We ran optB88-vdW on BaSrH3Cl in No. 12 (remark: doubtful) and found that its electron band mass is 0.59 m_e. We ran GGA-PBEsol on Ga2Al3PBi4 in No. 160 and found that its V/N is 29.3 A^3/atom. We ran r2SCAN+rVV10 on GaSc3Se3Te3 in Pm and found that its ΔHf is -1.36 eV atom⁻¹. When vacancy-ordered double perovskite Rb2PbCl6 in Fm-3m (on the lattice of Rb2PoCl6) is calculated with PBEsol+SOC, the computed VBM–CBM gap is 1.28 eV. When Zn3Al2Te6 in No. 146 is calculated with GGA-PBEsol, the lowest Γ-point phonon frequency excluding acoustic modes (imaginary reported as negative) is 41.03 cm⁻¹, the mean electronic dielectric constant ε∞ is 8.584, the long-wavelength index of refraction (isotropic average) is 2.930 and the ne − no is 0.045. Experiment gives YTl3 (Pm-3m) a = 4.678 Å (experimental value quoted from Havinga et al. 1970). We ran r2SCAN meta-GGA on AuCu3-type YTl3 in No. 221 and found that its volumetric mass density is 11.00 g cm⁻³, its average nearest-neighbor distance is 3.346 Å, its cell length a is 4.732 Å and its ⟨d⟩ from the Tl site to its 12 NNs is 3.346 Å. When MgZn3SeTe2S in No. 6 is calculated with DFT-LDA (remark: doubtful: the gap is so narrow that the bands may be inverted), the hole eff. mass (directional harmonic avg.) is 0.213 m_e. When Cs2PoI6 in No. 87 is calculated with GGA-PBEsol, the computed VBM–CBM gap is 1.39 eV. We ran PET-OMat-S (machine-learned potential) on Pb3CdSnS5 in No. 160 and found that its bulk modulus B is 56 GPa. We ran HSE06 hybrid DFT on LuRu2P2 in I4/mmm and found that its lowest Γ-point phonon frequency excluding acoustic modes (imaginary reported as negative) is 94.91 cm⁻¹. We ran LAK on GaAlB2N4 in No. 160 (+1% biaxial strain in the (0001) plane) and found that its total energy per atom referenced to zero strain is 2.315 meV per atom and its ⟨σ∥⟩ (tension positive) is 5.416 GPa. When BaRh2P2 in No. 139 is calculated with DFT-LDA, the DOS near EF (about ±0.2 eV) is 0.709 states/eV per atom. When Zn2SnSiBiAs3 in No. 1 is calculated with GGA-PBEsol, the ΔHf is -0.04 eV atom⁻¹. When In3Al3NP5 in No. 156 (at 1.5 GPa) is calculated with HISS, the computed direct band gap is 0.680 eV. We ran DFT-LDA on MgCoMn3O8 in P63mc (remark: not the ground state; doubtful: it includes the strain energy of another functional's geometry) and found that its Mg2Mn3O8–Co2Mn3O8 mixing energy (P63mc endmembers as reference) is 48.93 meV per atom. When Na3YP2O8 in No. 12 is calculated with mTASK (remark: doubtful), the hole eff. mass (directional harmonic avg.) is 4.693 m_e.